Simulation summary

ScAl2Ga6 in P6/mmm was studied in GGA-PBEsol, where its volume equals 17.1 A^3/atom.
Hf₂ZnAl in Pmmm was studied in r²SCAN, where its volume equals 18.2 A^3/atom.
In experiments on WAlO4 (C2/m), the volume is 9.78 Å³/atom (diffraction). Within PET-MAD-S 1.6 (machine-learned potential), WAlO4 in Immm is found to have a volume of 10.1 A^3/atom.
Within rev-vdW-DF2, AsSeCl in P2₁/m is found to have a volume of 24.5 A^3/atom.
CoIn₂GeO₆ in R3 was studied in r²SCAN, where its volume equals 11.1 A^3/atom.
Within optB88-vdW, V₆WSi in Pm3̄ is found to have a volume of 13.6 A^3/atom.
Within r²SCAN, CuHg₂InS₄ in Cm is found to have a volume of 23.6 A^3/atom.
Within GGA-PBEsol, Ti₇Mn₂ in C2/m (+1.6% biaxial strain in the (001) plane) is found to have a volume of 15.1 A^3/atom.
Within r²SCAN, Nb₂Cu₅Al in Pmmm is found to have a volume of 13.9 A^3/atom.
RePtSe₂Te₂ in P3̄m1 was studied in r2SCAN+rVV10, where its volume equals 23.3 A^3/atom.
Hf₃PtS₂Se₆ in P2/m was studied in rev-vdW-DF2, where its volume equals 23.4 A^3/atom.
Within HSE, Ru₄Rh₂NiAl₇ in C2/m (at 6 GPa) is found to have a volume of 12.5 A^3/atom.
Within r²SCAN, ZrTaW₂C₄ in C2/m (at 1.5 GPa) is found to have a volume of 11.1 A^3/atom.
RhCu₂Al₃ in P3̄m1 was studied in LAK, where its volume equals 13.4 A^3/atom.
Ca2Ir3As4 in P4mm (-1.5% uniaxial strain along [001]) was studied in PET-MAD-S 1.6 (machine-learned potential), where its volume equals 18.9 A^3/atom.
Experimentally, unstrained NaUO4 (R-3m) has a volume of 13.28 Å³/atom (diffraction). Within r²SCAN, NaUO₄ in R3̄m (+2.4% biaxial strain in the (0001) plane) is found to have a volume of 13.6 A^3/atom.
Within MACE-MPA-0 (machine-learned potential), RbY₂TlSe₄ in P6̄m2 is found to have a volume of 30.8 A^3/atom.
C₂₀H₁₆Br₄FeS₈Se₈ in P1̄ (+1% uniaxial strain along [010]) was studied in rVV10, where its volume equals 15.7 A^3/atom.
Lu₄Sb₂BiAs in R3m (R3m order with 30% unlike pairs) was studied in PET-OMAD-S (machine-learned potential) (remark: doubtful: it relaxed to a cell whose proportions differ from the given one's by over 8%), where its volume equals 26.6 A^3/atom.
Experimentally, Ga2Se3 (Cc) has a volume of 24.56 Å³/atom (diffraction). Within HSE, gallium(III) selenide in P6₁ is found to have a volume of 25.5 A^3/atom.
TaNb3As2N2 in Cm (at 4.5 GPa) was studied in GGA-PBEsol, where its volume equals 13.5 A^3/atom.
Within PET-OMat-S (machine-learned potential), Sn₄ZnTe₅ in I4/mmm is found to have a volume of 31.3 A^3/atom.
Ag2Sn5 in C2/m was studied in AM05, where its volume equals 23.8 A^3/atom.
Experiment gives CrB2 (P6/mmm) a volume of 7.82 Å³/atom (diffraction). AlB2-type chromium diboride in P6/mmm was studied in LDA (remark: doubtful), where its volume equals 7.2 A^3/atom.
As measured, K3InF6 (Fd-3) has a volume of 17.36 Å³/atom (diffraction). Within HSE, K₃InF₆ in I4/m is found to have a volume of 18.2 A^3/atom.
VZrCN in R3m (+0.5% uniaxial strain along [0001]) was studied in SevenNet-l3i5 (machine-learned potential), where its volume equals 10.7 A^3/atom.
Within MS-B86bl, Ta₇W in R3̄m is found to have a volume of 17.5 A^3/atom.
When ZrO (Fm-3m) at ambient pressure is measured, the volume is 12.33 Å³/atom (diffraction). Within r²SCAN, hexagonal ZrO in P-62m (at 15 GPa) is found to have a volume of 12.1 A^3/atom.
SrTaF₇ in P2₁/m was studied in HSE, where its volume equals 13.4 A^3/atom.
Within LDA, Ti₂MnF₉ in P3̄m1 is found to have a volume of 14.6 A^3/atom.
KSrGeO₃F in P6̄m2 was studied in LDA, where its volume equals 17.8 A^3/atom.
When YB12 (Fm-3m) is measured, the volume is 8.11 Å³/atom (diffraction). YB12 in Fm-3m was studied in r²SCAN, where its volume equals 8.1 A^3/atom.